How well do first-principles methods describe La7Rh3 (P63mc)?

Superconducting temperature. Calculations give 3.6 K with r2SCAN, 3.7 K with r2SCAN, by McMillan's formula and 3.9 K with r2SCAN, by Allen and Dynes formula. Measurements give 2.58 K (D10_2).

Lattice constant a. Calculations give 10.09 Å with r2SCAN and 10.18 Å with PBE. Experiment gives 10.145 Å (D10_2 type, X-ray diffraction) and 10.203 Å (polycrystal, 295 K, powder X-ray diffraction).